Simulation summary

At the r2SCAN level, CoNiSnSi in P4mm (-0.5% biaxial strain in the (001) plane) (remark: doubtful) shows a density of states within about 0.2 eV of the Fermi energy of 0.519 states/eV per atom.
According to EAM (force field), AgCoAl in R3m (remark: doubtful: it relaxed to a cell whose proportions differ from the given one's by over 8%) has a volume per atom of 14.9 Å^3/atom.
According to revPBE, SnSi7C8 in Pm has an electron effective mass m* of 0.35 m_e.
At the PBEsol level, a two-dimensional structure of WMoTe₄ shows an avg. NN distance r_NN of 2.702 Å, a thickness d from the bottommost to the topmost atom of 3.613 Å, a unit cell dimension a of 3.486 Å, a lattice parameter b of 6.039 Å and an avg. NN distance at the Te site (3 neighbors) of 2.704 Å.
At the PBEsol level, GaAlO₃ in R-3 shows a calculated minimum direct band gap of 4.210 eV. In experiments on GaAlO3 (alloy, R-3c), the band gap is 6.45 eV (film, XPS energy-loss onset).
According to PET-MAD-S 1.6 (machine-learned potential), indium nitride (InN) (pressurized to 4.5 GPa) has a volume per atom of 15.1 Å^3/atom. When InN (P63mc) at ambient pressure is measured, the volume is 15.39 Å³/atom (diffraction).
According to PBE+D3, strontium cerate (SrCeO₃) in P3m1 ((0001) plane strained biaxially by +2.4%) has a volume per atom of 15.7 Å^3/atom.
According to PET-OMat-S (machine-learned potential), CoCu₂Sn in P4mm has a bulk modulus K of 123 GPa.
At the PBE level, AuAg2Sn in P3m1 shows a (ρλ)_c of 12.74 10⁻¹⁶ Ω m².
According to PBEsol, Ni2AlAs in Pmc21 (+1% biaxial strain in the (100) plane) has a longest Al bond length in the first coordination shell of 2.513 Å and a relative change in the (100) interplanar spacing of -1.143 %.
According to PBE, KIr4O8 in I4/m (-1% uniaxial strain along [001]) has a calculated band gap of 0.00 eV.
At the PBE level, NbSn₃S₈ in R-3m shows a C44 of 19.92 GPa, a Poisson's ratio from the Hill-averaged bulk and shear moduli of 0.263, a longitudinal sound velocity v_l (polycrystalline) of 3.916 km s⁻¹, a S-wave velocity of the polycrystalline material of 2.220 km s⁻¹ and a Debye temperature (elastic) of 254.1 K.
At the PET-OMat-S (machine-learned potential) level, NaCu3F7 in C2/c (-1.5% biaxial strain in the (010) plane) shows a volume per atom of 12.4 Å^3/atom. Measurements on unstrained NaCu3F7 (C2/c) find a volume of 12.06 Å³/atom (diffraction).
At the PBEsol level, SrCu₄As₂ in R-3m ((0001) plane strained biaxially by -3%) shows a volume per atom of 15.9 Å^3/atom. When unstrained SrCu4As2 (R-3m) is measured, the volume is 17.08 Å³/atom (diffraction).
At the HSE06 level, Ge₂SbGaSe₅ in P3m1 shows a calculated band gap of 0.26 eV.
At the PBEsol level, NaMgNdHg in F-43m (remark: not the ground state) shows a density of states within about 0.2 eV of the Fermi energy of 2.365 states/eV per atom, a Fermi-surface average of v_F of 1.243 10⁵ m/s, a spin polarization near the Fermi level of 58.15 % and a highest spin moment of any atom of 3.289 Bohr magnetons.
At the PBEsol+SOC level, RhSn in P63/mmc shows a N(E_F) of 0.370 states/eV per atom and a Fermi-surface average of v_F of 7.680 10⁵ m/s.
At the PBEsol level, Sn₂NF₄Br in Pmmm shows a calculated band gap of 0.00 eV.
According to LDA, MgHgS₂ in P-4m2 has a volume per atom of 23.1 Å^3/atom.
According to PBEsol, a two-dimensional structure of AgBiCl₄ (+4% uniaxial strain along the shortest lattice vector) has an ionisation energy of 6.30 eV.
According to rev-vdW-DF2, TiSiS₂ in Pmm2 has a ΔH_f of -0.76 eV/atom.
At the HSE06@PBE level, Bi2GaInO6 in P-6m2 shows a calculated band gap of 2.32 eV.
At the AM05 level, ScYAl₂N₄ in P4/mmm shows a volume per atom of 11.0 Å^3/atom.
According to HSE06@PBE, NaAg₂Br₂I in P3m1 ((11-20) plane strained biaxially by +3%) has a calculated band gap of 2.31 eV.
According to PET-OMat-S (machine-learned potential), Zn₄SnSiO₈ in I-4 ((110) plane strained biaxially by -1.5%) has an energy relative to the unstrained structure of 3.147 meV/atom and an average in-plane stress (σ_xx + σ_yy)/2 (tensile > 0) of -2.583 GPa.
At the PBE+D3(BJ) level, AgO₂ in Cmcm (at the lattice parameters of CuO₂) shows a density of states within about 0.2 eV of the Fermi energy of 0.556 states/eV per atom.
At the r2SCAN level, MgCu2-type SrAl₂ in Fd-3m shows a lowest optical-branch frequency at the BZ center (negative for an imaginary mode) of 134.1 cm-1.
According to LDA, rhombohedral graphite (C) in R-3m (+2% biaxial strain in the (0001) plane) has a lowest optical-branch frequency at the BZ center (negative for an imaginary mode) of 881.4 cm-1.
At the PBEsol level, Si6C5Ge in Cm (at 12 GPa) shows a density of states within about 0.4 eV of the Fermi energy of 0.090 states/eV per atom.
According to PBEsol, half-Heusler lithium zinc phosphide ((001) plane strained biaxially by +2%) has an ε_s of 16.1. Experiment gives unstrained LiZnP (zincblende, F-43m) a static permittivity of 9.6.
At the LDA level, rock-salt GeC in Fm-3m shows a density of states within about 0.2 eV of the Fermi energy of 0.394 states/eV per atom, a Fermi-surface average of v_F of 6.790 10⁵ m/s, a G_VRH of 118.8 GPa, a Young's modulus (Voigt–Reuss–Hill average) of 295.6 GPa, a C11 of 300.0 GPa and a C12 of 138.2 GPa.
According to HSE06, Ba₂ZrTiO₆ in Pmm2 (at the lattice parameters of Pb₂ZrTiO₆) has a calculated band gap of 4.05 eV. In experiments on unstrained Ba2ZrTiO6 (alloy, Pm-3m), the band gap is 3.3 eV (diffuse reflectance).